Simulation summary

Task: estimate the r2SCAN result for Ni1 P6 Rh1 (space group C2/m) (remark: the magnetic order is undecided).
Answer: site magnetic moment (max.) 0.13 Bohr magnetons, saturation magnetization 0.02 T, magnitude of the spin polarisation P at the Fermi energy 5 % and min(E_non-FM) − E_FM 1 meV per magnetic atom

Q: What does r2SCAN+rVV10 give for LiMgGaF6 (space group P42nm)?
A: The depth of the hole polaron level is 3.92 eV and the self-trapping energy E_ST of a hole is 1.564 eV.

Task: estimate the r2SCAN+rVV10 result for polydymite (trinickel tetrasulfide).
Answer: G-modulus 52 GPa and modulus of elasticity in tension 136 GPa

Task: estimate the r2SCAN result for EuPb (space group P4/mmm).
Answer: site magnetic moment (max.) 6.96 Bohr magnetons, saturation magnetization 0.00 T, magnitude of the spin polarisation P at the Fermi energy 0.00 % and min(E_non-FM) − E_FM -42 meV per magnetic atom

Q: What does r2SCAN+rVV10 give for NbWS4 (space group Pm)?
A: The energy barrier for interlayer sliding is 1.88 meV Å⁻² and the interlayer slip barrier (harder-to-shear interface if there are two) is 1.88 meV Å⁻².

Task: estimate the r2SCAN result for a (11-20)-oriented Ir3 Mg2 Zr1 surface (space group P-3m1).
Answer: γ_surf 2.10 J m-2

Q: What does r2SCAN give for Cu1 Er2 Ga3 (space group P3m1) (remark: 4f levels left out)?
A: The theoretical band gap is 0.00 eV.

Task: estimate the RPBE result for a (11-23)-oriented Mo3 Te4 surface (space group R-3).
Answer: work function Φ 4.92 eV

Task: estimate the HSE06 result for Al3 Ca3 Ge1 O12 Ta1 (space group Ia-3).
Answer: V/N 11.4 A^3/atom

Q: What does r2SCAN give for Ag2 Be1 S4 Si1 (space group I-4)?
A: The G-modulus is 23 GPa and the modulus of elasticity in tension is 64 GPa.

Task: estimate the a hydrogen-like model (on r2SCAN's band mass) result for substitutional Zn on the Ga site in Al4 Ga1 Sb5 (space group Imm2) (remark: a hydrogen-like estimate).
Answer: ionization energy of the deepest defect level, measured from the nearer band edge 0.03 eV and dopant acceptor ionisation energy from the valence-band edge 0.03 eV

Task: estimate the the study of doping limits (r2SCAN, against HSE06's band edges) result for Cu1 Ga1 Mg2 Se4 (space group I-4).
Answer: E_pin(p-type) − E_VBM 0.56 eV, n-type doping limit below the CBM 0.54 eV and minimum of the electron and hole doping limits 0.54 eV

Task: estimate the r2SCAN result for Sc2MgGe2 (space group P4/mbm).
Answer: lowest antisite pair formation energy 1.28 eV

Task: estimate the r2SCAN result for K2GeTe4 (space group P21/c).
Answer: mass density 4.08 g/cm³, formation energy ΔE_cp relative to the most competing phases -7 meV/atom and cohesive energy of the solid 2.77 eV/atom
Experimentally, K2GeTe4 (monoclinic) has a density of 4.19 g/cm³ (X-ray density from lattice parameters).

Task: estimate the r2SCAN result for Ge1 H2 O4 Sr1 (space group I-42d).
Answer: V/N 11.3 A^3/atom

Q: What does r2SCAN+rVV10 give for BiCuS (space group Pnma)?
A: The magnetic moment is 0.00 μ_B/atom.

Task: estimate the r2SCAN result for a (11-1)-oriented Na2 S3 Zr1 surface (space group C2/m).
Answer: γ_surf 0.55 J m-2

Task: estimate the r2SCAN+rVV10 result for a (010)-oriented Hf1 O8 Ti3 surface (space group P-1).
Answer: γ_surf 1.27 J m-2

Q: What does HSE06 give for Ga2 Ge1 N4 Zn1 (space group Pmn2_1)?
A: The theoretical E_g^dir is 3.24 eV, the mass density is 6.09 g/cm³ and the formation energy ΔE_cp relative to the most competing phases is -1 meV/atom.
As measured, Ga2 Ge1 N4 Zn1 (alloy, P63mc) has a band gap of 3.02 eV.

Task: estimate the r2SCAN result for the (310) surface of Ba3SrO4 (space group Pm-3m).
Answer: γ_surf 0.56 J m-2

Q: What does PBEsol give for Ba7AlTa16O48 (space group P1)?
A: The compression modulus is 85 GPa.

Task: estimate the r2SCAN result for a (101)-oriented Bi2 Pm1 surface (space group Pnma).
Answer: γ_surf 0.51 J m-2

Q: What does r2SCAN give for a (311)-oriented monoclinic iron monogermanide surface?
A: The work function Φ is 4.41 eV.

Q: What does r2SCAN give for a (110)-oriented Au1 Rb3 Sn4 surface (space group Pmmn) (remark: may be polar)?
A: The γ_surf is 0.25 J m-2.